Computed values

At the DD-RSH-CAM level, strontium yttrium oxide (SrY2O4) (Fd-3m) shows a theoretical band gap of 6.86 eV. In the lab, SrY2O4 (Pnma) shows a band gap of 6.1 eV (vacuum-ultraviolet reflectance).
At the HSE06 level, CuSn2 (Pnnm) shows a density of states within about 0.2 eV of the Fermi level of 0.304 states/eV per atom.
At the optB88-vdW+U level, AlCdLiS3 (Cm) shows a volume of 21.6 Å³/atom.
At the OFR2 level, Hf2N3W (I4/mmm) shows a volume of 11.0 Å³/atom.
According to r2SCAN+D3(BJ), Ge5P6Si (Cm) (remark: without LO-TO splitting) has a highest zone-center phonon of 481 cm-1.
At the r2SCAN+D3(BJ) level, ClNaO6Ra2 (Fm-3m) shows a lowest optical phonon at the zone centre (negative if imaginary) of 101.0 cm⁻¹, a mean electronic relative permittivity of 3.675, a long-wavelength refractive index (mean over directions) of 1.917 and a birefringence (extraordinary less ordinary index) of 0.000.
At the MACE-MPA-0 (machine-learned potential) level, Co5Ga (Cmmm) shows a bulk modulus of 177 GPa.
At the PET-MAD-S 1.6 (machine-learned potential) level, Al2AsSb (P3m1) shows a bulk modulus of 59 GPa.
At the PBEsol level, Cl6LiRbSn (P312) shows a theoretical smallest direct gap of 3.035 eV.
At the PET-OMat-S (machine-learned potential) level, F2TeTh (Pmmn) shows a lowest optical phonon at the zone centre (negative if imaginary) of 54.63 cm⁻¹.
At the PBEsol level, Mo2Rh3RuSi2 (I4mm) shows a density of states within about 0.4 eV of the Fermi level of 0.514 states/eV per atom and a highest zone-centre vibration of the computed cell of 388.2 cm⁻¹.
According to rVV10, BrISn (C2/m) has a volume of 37.9 Å³/atom.
At the PBEsol level, Al4InP5 (R3m) shows a hole mass (harmonic mean over directions) of 0.361 m_e.
According to HSE06, N2SiSr (I-42d) has a density of 4.561 g/cm³, a mean distance to the nearest neighbour of 1.965 Å, a lattice constant a of 5.402 Å, a lattice constant c of 7.172 Å and a mean distance from the Si site to its 4 nearest neighbours of 1.752 Å.
At the GFN1-xTB (tight binding) level, 4H-Ag (P63/mmc) (+2.4% uniaxial strain along [11-20]) (remark: without LO-TO splitting) shows a highest zone-center phonon of 166 cm-1.
According to mTASK, Ag2Br2HgI2 (P1) has a theoretical band gap of 2.30 eV.
At the r2SCAN+D3(BJ) level, Br3Ca3P (Pm-3m) shows a volume of 28.3 Å³/atom.
According to r2SCAN, AlNbO6Pb2 (I4/m) (remark: doubtful) has an electron effective mass of 0.67 m_e.
According to PET-OMat-S (machine-learned potential), Rb2YBiTe4 (P2/m) has a lowest optical phonon at the zone centre (negative if imaginary) of 35.38 cm⁻¹.
According to HSE06, O2Ru2S4Sr (C2) has a density of states within about 0.2 eV of the Fermi level of 0.150 states/eV per atom.
According to r2SCAN, InN5Sc4 (I4/m) has a hole mass (harmonic mean over directions) of 0.452 m_e, a shear modulus (Hill average) of 145.3 GPa, a Young's modulus (Hill average) of 352.9 GPa, an elastic constant C11 of 381.6 GPa and an elastic constant C12 of 111.8 GPa.
According to LDA, HfInTiZn (P4mm) has a density of states within about 0.2 eV of the Fermi level of 0.913 states/eV per atom and a mean Fermi velocity of 2.707 10⁵ m/s.
At the PBEsol level, Ag2InLa3 (P4/mmm) (with the lattice vectors of Mg2La3In) (remark: doubtful: the average over energy may be far from the value at the Fermi level itself, and can even change the other way) shows a density of states within about 0.2 eV of the Fermi level of 1.146 states/eV per atom.
At the PBEsol level, BO4V (I-4) shows a lowest optical phonon at the zone centre (negative if imaginary) of 76.50 cm⁻¹.
At the r2SCAN level, Ge3Sn2 (C2/m) (remark: without LO-TO splitting) shows a highest zone-center phonon of 267 cm-1.
According to LDA, body-centered cubic vanadium (-1.5% strain applied along the [111] axis) (remark: doubtful: the average over energy may be far from the value at the Fermi level itself, and can even change the other way) has a density of states within about 0.2 eV of the Fermi level of 1.793 states/eV per atom.
According to r2SCAN, HfNb3Sn2 (Amm2) has a lattice constant a of 5.069 Å, a lattice constant b of 5.070 Å, a lattice constant c of 9.203 Å, a density of 9.754 g/cm³ and a mean distance to the nearest neighbour of 2.925 Å.
At the PBEsol level, Pd2PtIn3 (P-3m1) shows a volume of 17.3 Å³/atom.
According to PBEsol+SOC, Co4GeSi (P4/mmm) (with the lattice vectors of Pt4GeSi) has a density of states within about 0.2 eV of the Fermi level of 1.850 states/eV per atom, a largest spin moment on one atom of 0.893 μB and a largest orbital moment on one atom, in size of 0.076 μB.
At the r2SCAN+rVV10 level, Al5TiY4 (P4/mmm) shows a magnetic moment of 0.10 μB/atom.
According to EV93, Ti2ZrNi4Sb4 (I-42m) has a theoretical smallest direct gap of 1.084 eV.
According to PET-OMat-S (machine-learned potential), Ga2Al2N3P (P3m1) (at 5 GPa) has a volume of 12.7 Å³/atom.